First-principles data

Q: What does DFT-PBEsol give for Ti6CN5 (No. 12) (biaxially strained by +2.25% in the (100) plane)?
A: The DOS within ~0.4 eV of E_F is 0.375 states/eV per atom.

Task: estimate the GW (G0W0 from PBE) result for K4Cl3Br (No. 47) (biaxially strained by -1.2% in the (010) plane).
Answer: computed band gap E_g 7.40 eV

Q: What does SCAN give for LiC (No. 71)?
A: The computed band gap E_g is 3.75 eV.

Q: What does PET-OMat-S (machine-learned potential) give for Sn3PO4F3 (No. 146) (biaxially strained by -0.5% in the (0001) plane)?
A: The V/N is 18.7 Å³/atom.
Experimentally, unstrained Sn3PO4F3 (R3) has a volume of 17.34 Å³/atom (diffraction).

Q: What does DFT-PBEsol give for θ-tantalum(III) nitride (No. 187) (biaxially strained by -3% in the (0001) plane, cell otherwise fixed)?
A: The computed band gap E_g is 0.00 eV.
Measurements on unstrained TaN (ε, hexagonal, P-62m) find a band gap of 0 eV (a metal, no gap).

Q: What does PET-OMat-S (machine-learned potential) give for D019 La3Al?
A: The E_form is -0.20 eV/atom.

Q: What does DFT-PBE give for MgMnSe2 (No. 164) (remark: not the ground state)?
A: The lowest q = 0 optical phonon frequency ν_opt (minus sign if imaginary) is 93.48 cm^-1.

Task: estimate the DFT-r2SCAN result for HfZr2TiN4 (No. 12) (uniaxial strain ∥ [001]: +2%).
Answer: lattice parameter a 10.49 angstrom, b lattice parameter 3.162 angstrom, cell length c 5.613 angstrom, density ρ 8.426 g/cm^3, mean nearest-neighbour (NN) spacing 2.221 angstrom and d_min(Hf–first shell) 2.217 angstrom

Task: estimate the LAK result for CoNi2Al3 (No. 11).
Answer: DOS within ~0.4 eV of E_F 0.534 states/eV per atom

Task: estimate the DFT-PBEsol result for AgSn (No. 187).
Answer: DOS within ~0.2 eV of E_F 0.340 states/eV per atom and mean Fermi speed 11.82 10⁵ m/s

Q: What does WC give for Cd5Se2Te3 (No. 8)?
A: The directionally averaged hole effective mass (harmonic mean) is 0.132 mₑ.

Task: estimate the DFT-PBE result for Na2CoSnO4 (No. 12) (biaxially strained by +2% in the (001) plane).
Answer: V/N 12.1 Å³/atom

Q: What does PBE0@PBE give for CsNaS (No. 129)?
A: The computed band gap E_g is 4.10 eV.

Q: What does GLLB-SC give for CdZnSe2 (No. 156) (same cell size and shape as CdZnS2)?
A: The directionally averaged hole effective mass (harmonic mean) is 0.354 mₑ.

Q: What does LAK give for corundum-type indium sesquioxide?
A: The conduction-band effective mass is 0.19 mₑ.
Experiment gives In2O3 (Ia-3) an electron mass of 0.3 m_e (crystalline).

Q: What does DFT (LDA) give for a sheet of BiSbS3 (remark: doubtful)?
A: The CBM depth below vacuum is 5.49 eV.